Calculated properties

ScBi2InO6 [R3, no. 146]
functional: MACE-MPA-0 (machine-learned potential)
elastic stiffness constant C44: 35.01 GPa
Voigt-Reuss-Hill Poisson ratio ν_VRH: 0.307
polycrystalline P-wave velocity: 4.169 km/s
aggregate shear-wave velocity VS: 2.200 km/s
elastic-constant Debye temperature TD: 299.6 K

Hf2Zr3Cu [P4/mmm, no. 123]
functional: DFT-PBEsol
B0: 108 GPa

Cu3Au-type TiPt3, +1% uniaxial strain along [111]
functional: DFT-HSE06
DOS within ~0.2 eV of EF: 0.202 states/eV per atom
average Fermi velocity: 3.726 10⁵ m/s
ΔE vs. the undeformed cell: 1.775 meV atom⁻¹
uniaxial stress (+ tensile, − compressive): 3.795 GPa

ZrIrCoAl [F-43m], +2.4% biaxial strain in the (001) plane
functional: vdW-DF-cx
theoretical bandgap energy: 0.00 eV

Sc2GeS4 [R-3m]
functional: HSE06+D3(BJ)
E_form: -1.00 eV per atom

GeSi10C [P3m1, no. 156], -0.75% biaxial strain in the (11-20) plane
functional: r2SCAN+rVV10
ΔE vs. the undeformed cell: 1.344 meV atom⁻¹
mean biaxial stress (tension positive): -1.657 GPa

SrSc2HfO6 [P-3m1, no. 164]
functional: DFT-r2SCAN
B0: 154 GPa

TiAl2 [P2_1/m, no. 11]
functional: SevenNet-0 (machine-learned potential)
cell volume per atom: 16.1 Å^3/atom
expt.: TiAl2 (Cmmm): volume = 16.09 Å³/atom (diffraction)

Mg2Zn5STe6 [R3m, no. 160]
functional: DFT-r2SCAN
lowest optical-branch frequency at the BZ center (negative for an imaginary mode): 21.16 1/cm

Ba2SrSO6 [Fm-3m, no. 225]
functional: DFT-PBEsol
GH: 64.39 GPa
E_Hill: 165.1 GPa
elastic stiffness constant C11: 237.8 GPa
elastic stiffness constant C12: 70.12 GPa
elastic stiffness constant C44: 53.91 GPa

cristobalite-type AlPO4 [I-4, no. 82], +0.75% uniaxial strain along [100]
functional: DFT-r2SCAN
ΔE vs. the undeformed cell: -0.057 meV atom⁻¹
uniaxial stress (+ tensile, − compressive): 0.368 GPa

Hf2NbC3 [P-3m1, no. 164], -0.8% uniaxial strain along [0001]
functional: DFT-HSE06
DOS within ~0.2 eV of EF: 0.203 states/eV per atom
ΔE vs. the undeformed cell: 1.203 meV atom⁻¹
uniaxial stress (+ tensile, − compressive): -4.018 GPa

Mg2Sn2Se3Te [Cm, no. 8], on the lattice of Mg2Pb2Se3Te
functional: DFT-PBEsol
remark: without LO-TO splitting
maximum zone-center phonon frequency (no LO-TO splitting): 226 1/cm

NaRuF6 [P312, no. 149]
functional: DFT-PBEsol
remark: without LO-TO splitting
maximum zone-center phonon frequency (no LO-TO splitting): 644 1/cm

K2SrMgP2 [P-4m2]
functional: PET-MAD-S 1.6 (machine-learned potential)
cell volume per atom: 30.3 Å^3/atom

hcp Cd [P6_3/mmc, no. 194], -1.5% uniaxial strain along [11-20]
functional: optPBE-vdW
remark: doubtful
average Fermi velocity: 12.20 10⁵ m/s

CdHg4Se2STe2 [Cm, no. 8]
functional: DFT-PBEsol
E_form: -0.22 eV per atom

LaYAgZn [F-43m, no. 216]
functional: PBEsol+SOC
elastic stiffness constant C44: 32.36 GPa
Voigt-Reuss-Hill Poisson ratio ν_VRH: 0.332
polycrystalline P-wave velocity: 3.703 km/s
aggregate shear-wave velocity VS: 1.858 km/s
elastic-constant Debye temperature TD: 214.1 K

RbTl2NbSe4 [I-42m], at 2 GPa
functional: DFT-PBEsol
lowest optical-branch frequency at the BZ center (negative for an imaginary mode): 22.25 1/cm

Cu3PS4 [P-43m, no. 215]
functional: BLYP
lowest optical-branch frequency at the BZ center (negative for an imaginary mode): 69.02 1/cm

LuFClI [R3m]
functional: SevenNet-l3i5+D3(BJ) (machine-learned potential)
lowest optical-branch frequency at the BZ center (negative for an imaginary mode): 66.49 1/cm

GaAlB2N4 [Amm2, no. 38], +1.6% biaxial strain in the (001) plane
functional: DFT-HSE06
theoretical bandgap energy: 4.35 eV

GaBP2 [P-4m2, no. 115], at 8 GPa
functional: DFT-r2SCAN
cell volume per atom: 14.7 Å^3/atom

RhPt2Cd [C2/m, no. 12]
functional: r2SCAN+rVV10+SOC
cell volume per atom: 15.4 Å^3/atom

CsRb2InBr3Cl [Pm, no. 6], -0.8% biaxial strain in the (001) plane
functional: DFT-PBEsol
cell volume per atom: 38.9 Å^3/atom

Sc2RuCu2 [I4/mmm, no. 139]
functional: DFT-PBEsol
DOS within ~0.2 eV of EF: 0.414 states/eV per atom
GH: 61.23 GPa
E_Hill: 158.6 GPa
elastic stiffness constant C11: 213.7 GPa
elastic stiffness constant C12: 91.13 GPa
elastic stiffness constant C13: 89.56 GPa

Ca2PtPd [Fm-3m, no. 225]
functional: DFT-r2SCAN
cell volume per atom: 21.0 Å^3/atom

Rb2MgCdAs2 [P-4m2, no. 115]
functional: HSEsol
theoretical bandgap energy: 1.05 eV

3R-NbS2 [R3m, no. 160], +1% biaxial strain in the (0001) plane
functional: HSEsol
DOS within ~0.2 eV of EF: 0.772 states/eV per atom
average Fermi velocity: 2.657 10⁵ m/s

CuRh2Pt [I4/mmm, no. 139]
functional: DFT-PBEsol
product of resistivity and electron mean free path in the ab plane: 8.303 10⁻¹⁶ Ω m²
ρ0 × λ (∥ c): 15.16 10⁻¹⁶ Ω m²
Voigt-Reuss-Hill Poisson ratio ν_VRH: 0.320
polycrystalline P-wave velocity: 5.299 km/s
aggregate shear-wave velocity VS: 2.728 km/s
elastic-constant Debye temperature TD: 382.9 K

α-NbPd3, +1.8% shear strain between [110] and [001]
functional: DFT-PBEsol
DOS within ~0.2 eV of EF: 0.467 states/eV per atom
average Fermi velocity: 4.573 10⁵ m/s
ΔE vs. the undeformed cell: 1.852 meV atom⁻¹
shear stress τ: 2.207 GPa

LaNi3Cu2 [P6/mmm, no. 191], +1.2% biaxial strain in the (0001) plane
functional: DFT-r2SCAN
εzz (z normal to the (0001) plane): -0.805 %